DFT results

PBE predicts that Ti₆AlSiC₄ (P6̄m2) ((0001) plane strained biaxially by +1%) has a volume of 12.6 Å³ per atom.

PET-MAD-S 1.6 (machine-learned potential) predicts that HgZn₃Te₄ (P3m1) (under biaxial strain of +3% in the (112̄0) plane, other dimensions fixed) has an energy relative to the unstrained cell of 17.19 meV/atom and a mean in-plane stress, positive in tension of 2.826 GPa.

PBEsol predicts that TlNdTe₂ (R3̄m) (cell parameters taken from CsNdTe₂) has a net moment of 0.75 μB per atom.

PBEsol gives Na₂HCl (P4/mbm) a hole mass (harmonic mean over directions) of 1.042 m_e.

PBEsol gives TiO₂ (P3₂21) ((112̄0) plane strained biaxially by +2.4%) (remark: without LO-TO splitting) a top optical phonon of 967 cm⁻¹. Experiment gives unstrained TiO2 (rutile, P42/mnm) a highest zone-centre phonon of 826 cm⁻¹ (Raman).

HSE06 gives SnGe₃Si₂N₈ (Pm) a computed smallest direct gap of 3.455 eV.

LDA gives HfZrO4 (P-4m2) (+1.6% biaxial strain in the (001) plane) a lattice constant a of 3.604 Å, a lattice constant c of 5.074 Å, a density of 8.409 g/cm³, a mean distance to the nearest neighbour of 2.075 Å, a shortest distance from Hf to its first shell of neighbours of 2.072 Å and a longest distance from Hf to its first shell of neighbours of 2.345 Å.

r²SCAN predicts that HfGeO4 (I41/a) (at 5 GPa) has a change in volume of -1.974 %.